DFT results

With revPBE+D3, we obtain for indium monoantimonide-I (remark: without LO-TO splitting) a highest-frequency Γ mode without LO–TO splitting of 177 cm⁻¹. Experiment gives it a highest zone-centre phonon of 180 cm⁻¹ (zinc blende, Raman spectroscopy).

With optB86b-vdW, we obtain for CsCl-type caesium iodide in Pm-3m (remark: without LO-TO splitting) a highest-frequency Γ mode without LO–TO splitting of 64 cm⁻¹. Experiment gives it a highest zone-centre phonon of 63.7 cm⁻¹ (give or take 1.7).

With BEEF-vdW, we obtain for anatase titanium(IV) oxide (remark: without LO-TO splitting) a highest-frequency Γ mode without LO–TO splitting of 591 cm⁻¹. Experimentally, it has a highest zone-centre phonon of 639 cm⁻¹ (anatase, powder, Raman).

Calculations on portlandite (calcium dihydroxide) with optB88-vdW (remark: without LO-TO splitting) yield a highest-frequency Γ mode without LO–TO splitting of 3637 cm⁻¹. In experiments on it, the highest zone-centre phonon is 3640 cm⁻¹ (portlandite, powder, FTIR transmittance in KBr pellet).

Calculations on delafossite copper(I) gallium oxide with LAK (remark: without LO-TO splitting) yield a highest-frequency Γ mode without LO–TO splitting of 703 cm⁻¹. Experimentally, it has a highest zone-centre phonon of 729 cm⁻¹ (rhombohedral delafossite, Raman spectroscopy).

With PET-OMat, harmonic, on a structure that the potential relaxed and DFT didn't, we obtain for rutile magnesium difluoride (remark: without LO-TO splitting) a highest-frequency Γ mode without LO–TO splitting of 491 cm⁻¹. In the lab, it shows a highest zone-centre phonon of 511.2 cm⁻¹ (rutile, single crystal, 300 K, Raman spectroscopy).

With optB88-vdW, we obtain for fluorite-type strontium difluoride (remark: without LO-TO splitting) a highest-frequency Γ mode without LO–TO splitting of 286 cm⁻¹. Experiment gives it a highest zone-centre phonon of 383 cm⁻¹ (fluorite, 300 K).

With r2SCANh, we obtain for SrFe2As2 (strontium iron arsenide) in I4/mmm (remark: without LO-TO splitting) a highest-frequency Γ mode without LO–TO splitting of 253 cm⁻¹. Measurements on SrFe2As2 (I4/mmm) find a highest zone-centre phonon of 264 cm⁻¹ (tetragonal ThCr2Si2 type, 300 K, polarized Raman scattering).